DFT-HSE06 gives In2FeS4 (I-4) a heat of formation of -0.72 eV/atom.
r2SCAN+rVV10 predicts that Pd9MnV2 (P4/mmm) has a volume per atom of 14.4 Å³ per atom.
DFT-PBEsol gives Pt3Ni3VSi2 (I-4m2) (at 6 GPa) a theoretical band gap Eg of 0.00 eV.
DFT-PBEsol predicts that In2Fe6N (Fm-3m) has a maximum spin magnetic moment on a single atom of 1.733 μ_B.
HSE12s gives NiW3Hf2 (C2) (pressurized to 8 GPa) a theoretical band gap Eg of 0.00 eV.
DFT-PBEsol gives CoFeLa2O6 (R-3) (-1.5% [0001] uniaxial strain) a volume per atom of 11.1 Å³ per atom.
PBEsol+D3 predicts that H8NC3Cl (P21/c) (+2.4% uniaxial strain along [010]) has a theoretical minimum vertical band gap of 5.960 eV.
DFT-PBEsol predicts that PtCu2 (P-3m1) has a ρ of 13.89 g/cc, an average nearest-neighbour interatomic distance of 2.543 angstrom, a lattice parameter a of 2.659 angstrom, a length of lattice vector c of 6.287 angstrom and an avg. NN distance at the Cu site (12 neighbors) of 2.615 angstrom.
PET-MAD-S 1.6 (machine-learned potential) predicts that SnCu2SrSb2 (P-3m1) has a heat of formation of -0.29 eV/atom.
MACE-MPA-0 (machine-learned potential) gives Sn2Cu3Co3 (Pmmm) (+2% [010] uniaxial strain) a volume per atom of 13.6 Å³ per atom.
PET-OMat-S (machine-learned potential) predicts that wolframite TaInO4 (+0.5% biaxial strain parallel to (001)) has an E_strained − E_unstrained of 0.513 meV atom⁻¹ and an avg. in-plane stress (+ = tension) of 1.304 GPa.
PET-MAD-S 1.6+D3(BJ) (machine-learned potential) predicts that Ga4PAsBiSb (Pm) has a volume per atom of 25.3 Å³ per atom.
MACE-MPA-0 (machine-learned potential) predicts that Al2Ga2PSb3 (C2) has a volume per atom of 27.1 Å³ per atom.
DFT-HSE06 predicts that Zr3GeP (P-1) (remark: doubtful: it includes the strain energy of another functional's geometry) has an E − E(Cmcm ordering) of 116.7 meV atom⁻¹.
BEEF-vdW gives Ga3OsMg2 (R-3m) a density of states within about 0.4 eV of the Fermi energy of 0.382 states/eV per atom.
DFT-PBEsol gives Ag2Au8VNb (P4/mmm) a ρ of 16.19 g/cc, an average nearest-neighbour interatomic distance of 2.814 angstrom, a lattice parameter a of 2.845 angstrom, a length of lattice vector c of 24.52 angstrom and an avg. NN distance at the V site (12 neighbors) of 2.763 angstrom.
DFT-PBEsol gives Pb2Al4PtSc2 (I4/mmm) (fixed Sc2PtAl4Ge2 cell) a density of states within about 0.2 eV of the Fermi energy of 0.302 states/eV per atom.
bond-order (force field) predicts that zinc-blende CdSe (+0.8% biaxial strain parallel to (110)) has a volume per atom of 27.9 Å³ per atom. In the lab, unstrained CdSe (P63mc) shows a volume of 28.05 Å³/atom (diffraction).
HSEsol gives Cd2ZnSe2Te (P3m1) a theoretical band gap Eg of 1.33 eV.
DFT-HSE06 predicts that TiMo3 (Fm-3m) has a theoretical band gap Eg of 0.00 eV.
DFT (LDA) predicts that Y2NiAl4Ge2 (I4/mmm) (remark: doubtful) has a density of states within about 0.2 eV of the Fermi energy of 0.364 states/eV per atom.
DFT-r2SCAN gives Co2Mn13 (C2/m) (pressurized to 7.5 GPa) (remark: doubtful) a magnetization M of 1.17 μB/atom.
DFT-r2SCAN gives TaNbPb2O6 (P4/mmm) (pressurized to 4 GPa) a volumetric strain of -1.913 %.
PET-OMAD-S+D3(BJ) (machine-learned potential) predicts that VNb2TaN4 (Pmm2) ((001)-plane biaxial strain: +3%, cell clamped out of plane) has an E_strained − E_unstrained of 42.51 meV atom⁻¹ and an avg. in-plane stress (+ = tension) of 21.59 GPa.
DFT-r2SCAN gives ReRbO4 (I41/a) ((100)-plane biaxial strain: +3%, cell clamped out of plane) an average nearest-neighbour interatomic distance of 1.940 angstrom, a shortest Rb–neighbor distance in the first coordination shell of 2.980 angstrom and a maximum first-shell bond length around rubidium of 3.074 angstrom.
DFT-r2SCAN predicts that NiGe2SeTe2 (I4/mmm) (remark: not the ground state; doubtful) has a volume per atom of 22.5 Å³ per atom.
DFT (LDA) predicts that Ta6S (P-1) (remark: doubtful: it includes the strain energy of another functional's geometry) has a heat of formation of -0.33 eV/atom.
DFT-r2SCAN gives Ag3Co4 (R-3m) (-1.5% [11-20] uniaxial strain) a magnetization M of 1.06 μB/atom.
DFT-r2SCAN predicts that AuSn4InSb4 (P2) (at 6 GPa) has a density of states within about 0.2 eV of the Fermi energy of 0.452 states/eV per atom.
DFT-r2SCAN gives La2FeIr4Ga3 (P-4m2) (remark: not the ground state; without LO-TO splitting) a highest optical phonon frequency at Γ of 244 cm^-1.
PET-MAD-S 1.6 (machine-learned potential) gives Ga4In4SeSTe6 (Pm) a volume per atom of 26.3 Å³ per atom.
DFT-r2SCAN predicts that CdCu2GeSe2Te2 (P1) (P1 atomic arrangement with 50% mixed pairs) has a ρ of 5.759 g/cc, an average nearest-neighbour interatomic distance of 2.476 angstrom, a lattice parameter a of 7.217 angstrom, a lattice parameter b of 7.251 angstrom and a length of lattice vector c of 8.434 angstrom.